Compound	Symmetry	System	Functional	Remark	Result	measured
FeIr2Pd	No. 160	-	HISS	-	magnetic moment per atom 1.3 μB per atom	-
In2MnTeO8(100) surface	No. 65	9.9 Å thin film	GAM	doubtful: it includes the strain energy of another functional's geometry	E_surf 1.5 J m⁻²	-
Pt3Au	No. 47	neutral Au_Pt defect (next to 2 Au and 10 Pt), 32-site supercell, μ_Pt at the Pt-rich limit	DFT (PBEsol)	-	defect formation enthalpy ΔHf -0.1 eV	-
Mn3N2(0001) surface	No. 167	6.8 Å thin film	MS-B86bl	-	density of states N(E) averaged over approximately EF ± 0.2 eV 0.699 states/eV per atom; spin polarisation near the Fermi level -25.41 %; largest on-site spin moment 3.260 μB	-
ScHfZr2(001) surface	No. 62	12.8 Å thin film	HSE06 hybrid DFT	-	computed energy band gap 0.0 eV	-
Ag5Se(10-10) surface	No. 189	13.1 Å thin film	DFT-LDA	-	E_vac − EF 5.2 eV	-
Mn3GeC	No. 140	O_C defect, 1 out of 8	r2SCAN meta-GGA	doubtful	substitutional energy -2.2 eV	-
FeRhPd(100) surface	No. 129	4.0 Å thin film	HSE06 hybrid DFT	-	magnetic moment per atom 1.6 μB per atom	-
In3AlP3As	No. 160	neutral v_P defect (site 5 of 6), 48 atoms/cell	r2SCAN+rVV10	doubtful: the moment doesn't fit the electron count, so bands are partly filled on this k-mesh	computed electronic gap between occupied and empty levels 0.000 eV	-
NiAg2Cu4	No. 8	-	MS-PBEl	doubtful: it includes the strain energy of another functional's geometry	ΔEf 0.1 eV/atom	-
Fe3Co2Pt4(001) surface	No. 12	15.0 Å thin film	BLYP	doubtful: it includes the strain energy of another functional's geometry	E_surf 1.6 J m⁻²	-
SrTiO3	R-3	(11-20) surface, 8.0 Å film	rev-vdW-DF2	-	VBM depth below vacuum 5.9 eV	SrTiO3 (cubic perovskite, Pm-3m): ionisation energy 7.5 eV ((001) face, photoelectron spectroscopy)